Simulation summary

Q: What does PBEsol give for Mg₄Zn₂Cd₂TeSSe₆ (#8)?
A: The volume is 25.9 Å³ per atom.

Task: estimate the PBEsol result for ScAsTe (#62).
Answer: volume 21.6 Å³ per atom

Q: What does LDA give for MgLa2Zn3 (P4/mmm)?
A: The volume is 21.4 Å³ per atom.

Task: estimate the MACE-MPA-0 (machine-learned potential) result for Ti2RuFe2IrZnGa (I212121).
Answer: volume 13.6 Å³ per atom

Q: What does MACE-MPA-0 (machine-learned potential) give for In2Si2O7 (C2/m)?
A: The volume is 12.4 Å³ per atom.
Experimentally, it has a volume of 11.89 Å³/atom (300 K, diffraction).

Task: estimate the r2SCAN result for MnRuRh2Ga2 (Cm).
Answer: volume 13.6 Å³ per atom

Task: estimate the Stillinger-Weber (force field) result for CdHgZn₂Se₄ (#6).
Answer: volume 25.2 Å³ per atom

Q: What does PBEsol give for Na₂AgI₃ (#12)?
A: The volume is 30.5 Å³ per atom.

Q: What does r2SCAN give for Co11Pb4Si (Pm-3m) (remark: doubtful)?
A: The volume is 13.9 Å³ per atom.

Task: estimate the vdW-DF3-opt1 result for Cs₂PdTe₂ (#55).
Answer: volume 36.7 Å³ per atom

Q: What does HSE06 give for Rb2K2Ag2AsP (Pm)?
A: The volume is 31.2 Å³ per atom.

Q: What does N12 give for Fr₃Cu₂AgSb₂ (#12)?
A: The volume is 36.5 Å³ per atom.

Task: estimate the PBEsol result for RuCoZn₆ (#25).
Answer: volume 12.8 Å³ per atom

Q: What does MACE-MPA-0 (machine-learned potential) give for FePd3Au (C2/c)?
A: The volume is 15.4 Å³ per atom.

Q: What does SevenNet-0 (machine-learned potential) give for Nb₂Mo (#139)?
A: The volume is 17.5 Å³ per atom.

Q: What does PBEsol give for Lu₂Pt (#62)?
A: The volume is 22.5 Å³ per atom.

Q: What does PBEsol give for Mn2Fe3Ge3 (R-3m) (remark: doubtful)?
A: The volume is 11.3 Å³ per atom.

Task: estimate the r2SCAN+SOC result for NbMoWPt₂Si₆ (#8).
Answer: volume 14.4 Å³ per atom

Q: What does Stillinger-Weber (force field) give for ordered CdS₀.₂Te₀.₈ (#119)?
A: The volume is 32.0 Å³ per atom.

Task: estimate the PBEsol result for Rb₂AgTaS₄ (#70).
Answer: volume 28.9 Å³ per atom
When it is measured, the volume is 29.64 Å³/atom (diffraction).

Q: What does PBEsol give for RbNbI₆ (#148)?
A: The volume is 38.8 Å³ per atom.

Task: estimate the PBEsol result for In3GaAl2As5P (Cm).
Answer: volume 24.9 Å³ per atom

Task: estimate the r2SCAN result for Pu₂Zn₃Ga (#166).
Answer: volume 19.0 Å³ per atom

Task: estimate the r2SCAN result for CdIn₂SiAs₄ (#121).
Answer: volume 26.2 Å³ per atom

Task: estimate the SevenNet-0 (machine-learned potential) result for Fe₅Pt₂Pd₂Ni (#99).
Answer: volume 13.4 Å³ per atom

Task: estimate the PBEsol result for YbAgBi (#186).
Answer: volume 25.0 Å³ per atom

Q: What does r2SCAN give for Sr₂PtIn₆ (#164)?
A: The volume is 26.2 Å³ per atom.

Q: What does SevenNet-0 (machine-learned potential) give for Ca₂Ni₂Ga₃ (#12)?
A: The volume is 18.5 Å³ per atom.

Q: What does PBEsol give for AgH₃NBr (#11)?
A: The volume is 13.8 Å³ per atom.
In the lab, it shows a volume of 13.75 Å³/atom (100 K, diffraction).

Q: What does r2SCAN+D3(BJ)-ATM give for CaIr₂SiGe (#129)?
A: The volume is 17.1 Å³ per atom.

Task: estimate the PET-OMAD-S+D3(BJ) (machine-learned potential) result for InGa₂Al₃Sb₄P₂ (#1).
Answer: volume 25.5 Å³ per atom

Q: What does PBEsol give for Sc2SbS (Pnma)?
A: The volume is 21.3 Å³ per atom.